Calculated properties

formula & symmetry & case & method & remark & result & experimental value \\
\hline
Ga$_2$Al$_3$P$_3$As$_2$ & R3m, #160 & - & GGA-PBEsol & - & total (electronic + ionic) dielectric constant 12 & - \\
BaGeAs$_2$O$_8$ & C2/m, #12 & -3% biaxial strain in the (001) plane & r2SCAN+D3(BJ)-ATM & - & atomic volume 13 Å³/atom & - \\
Mg$_5$CdO$_6$ & P4/mmm, #123 & - & GGA-PBEsol & - & atomic volume 10 Å³/atom & - \\
ordered Ti$_5$Al$_{0.5}$Ga$_{0.5}$ & C2/m, #12 & - & GGA-PBEsol & - & K$_0$ 120 GPa & - \\
MnGa2S4 & I-4 & - & rVV10+U & - & total magnetic moment per atom 0.7 μB per atom & - \\
AgSbO$_2$ & Pnma, #62 & - & GGA-PBEsol & - & harmonic mean of the directional hole effective masses 0.960 m₀; G$_{VRH}$ 10.73 GPa; polycrystalline Young's modulus (Hill) 27.84 GPa; Poisson's ratio (Voigt–Reuss–Hill average) 0.298; isotropic aggregate V$_P$ 2.378 km s⁻¹ & - \\
MnCoNiTl & F-43m & - & HSE06 hybrid DFT & - & elastic constant C$_{44}$ 70.37 GPa; maximum local spin moment 4.239 μB; Poisson's ratio (Voigt–Reuss–Hill average) 0.291; isotropic aggregate V$_P$ 3.854 km s⁻¹; v$_t$ (polycrystal) 2.091 km s⁻¹; Debye temperature Θ$_D$ from the average sound velocity 282.1 K & - \\
BaSrPtBr & P2$_1$/m, #11 & - & HSEsol & without LO-TO splitting & maximum zone-center phonon frequency (no LO-TO splitting) 137 cm-1 & - \\
KSnF$_3$ & P2$_1$/m, #11 & - & PET-MAD-S 1.6+D3(BJ) (machine-learned potential) & - & G$_{VRH}$ 12.88 GPa; polycrystalline Young's modulus (Hill) 32.51 GPa; Poisson's ratio (Voigt–Reuss–Hill average) 0.262; isotropic aggregate V$_P$ 3.257 km s⁻¹; v$_t$ (polycrystal) 1.849 km s⁻¹; Debye temperature Θ$_D$ from the average sound velocity 229.6 K & - \\
RbScS$_2$O$_8$ & P$\bar{3}$m1, #164 & - & r2SCAN+D3(BJ)-ATM & doubtful & electron effective mass 1.30 m₀ & - \\
Ge & Cmcm & - & r2SCAN+rVV10 & - & atomic volume 23 Å³/atom & Ge (Fd-3m): volume = 22.64 Å³/atom (298 K, diffraction) \\
Ti5Cu3 & P-4m2 & - & GGA-PBEsol & - & lowest zone-centre optic mode frequency (negative when imaginary) 113.5 cm-1 & - \\
PdTe2 & P-3m1 & -0.75% uniaxial strain along [0001] & PET-OMat-S (machine-learned potential) & - & atomic volume 25 Å³/atom & unstrained PdTe2 (P-3m1): volume = 23.90 Å³/atom (113 K, diffraction) \\
ScHf4Ti & Amm2 & - & HSE06 hybrid DFT & - & E$_{form}$ 0.0 eV atom⁻¹ & - \\
BaMg$_2$Cu$_2$ & I4/mmm, #139 & - & DFT-LDA & - & lowest zone-centre optic mode frequency (negative when imaginary) 100.5 cm-1 & - \\
Be2Sn2P3As & C2 & - & GGA-PBEsol & - & electron effective mass 0.31 m₀ & - \\